Computed values

According to PET-OMAD-S+D3(BJ) (machine-learned potential), Li₄Ag₃NaS₄ (P4̄3m) has an average volume per atom of 16.7 Å³ per atom. At the DFT-PBE level, Co3S4 (Fd-3m) (+2% biaxial strain in the (001) plane, other dimensions held) shows a near-Fermi-level density of states (DOS, window half-width ≈ 0.4 eV) of 0.718 states/eV per atom, a ΔE vs. the undeformed cell of 9.755 meV per atom and an average in-plane stress (tensile positive) of 5.434 GPa. At the DFT (LDA) level, rhombohedral LAO (+3% (0001) biaxial strain) shows a lowest ω_opt(Γ) (< 0 if imaginary) of 83.68 1/cm. At the PBE+D4 level, trigonal selenium (uniaxial strain ε = -1.6% along [112̄0]) shows an average volume per atom of 24.1 Å³ per atom. Experimentally, unstrained Se (P3121) has a volume of 26.10 Å³/atom (diffraction). At the DFT-PBEsol level, PtGe (P213) (remark: without LO-TO splitting) shows a highest phonon wavenumber at q = 0 (without LO–TO splitting) of 197 1/cm. At the DFT (LDA) level, B₂NSb (P6̄m2) (remark: without LO-TO splitting) shows a highest phonon wavenumber at q = 0 (without LO–TO splitting) of 1087 1/cm. At the DFT-PBE level, molybdenum monocarbide (P6₃/mmc) (under 10 GPa) shows a theoretical bandgap of 0.00 eV. In the lab, MoC (NaCl type, Fm-3m) at ambient pressure shows a band gap of 0 eV (a metal, no gap). At the PBEsol+U level, MnAs₂O₆ (P3̄1m) shows a largest local magnetic moment (spin contribution) of 4.620 μB. According to DFT-PBE, GaScO₃ (C2/m) (+2.4% biaxial strain in (010), no Poisson relaxation) has a mean nearest-neighbour distance of 1.934 Å, a shortest Ga nearest-neighbour distance of 1.887 Å and a first-shell Ga bond distance (max.) of 1.918 Å. According to PET-OMat-S (machine-learned potential), cubic NbSrO₃ (+0.75% (110) biaxial strain) has a ΔE vs. the undeformed cell of 1.183 meV per atom and an average in-plane stress (tensile positive) of 1.875 GPa. At the DFT-PBE level, AuSbO₂ (P4mm) shows a lowest ω_opt(Γ) (< 0 if imaginary) of 52.51 1/cm. At the rev-vdW-DF2 level, lead(II) bromide (Cmce) (-1% (001) biaxial strain) shows a first-shell Pb bond distance (max.) of 3.053 Å.